According to HSE06+D3(BJ), rhombohedral C$_{12}$H$_{12}$CrO$_6$ (space group #146) (pressure: 1 GPa) has a cell volume per atom of 9.2 A^3/atom. When C12H12CrO6 (R3) at ambient pressure is measured, the volume is 10.30 Å³/atom (293 K, diffraction).
At the DFT (r2SCAN) level, monoclinic ordered SrMgZn$_{0.5}$Hg$_{1.5}$Si$_2$ (space group #6) shows a cell volume per atom of 22.1 A^3/atom.
According to r²SCAN+D3(BJ), trigonal Sr$_3$Ta$_2$TiO$_9$ (space group #164) ([11$\bar{2}$0] axis strained uniaxially by -2.4%) has a cell volume per atom of 12.5 A^3/atom.
At the DFT (r2SCAN) level, MgSnSTe (space group Amm2) shows a cell volume per atom of 26.7 A^3/atom.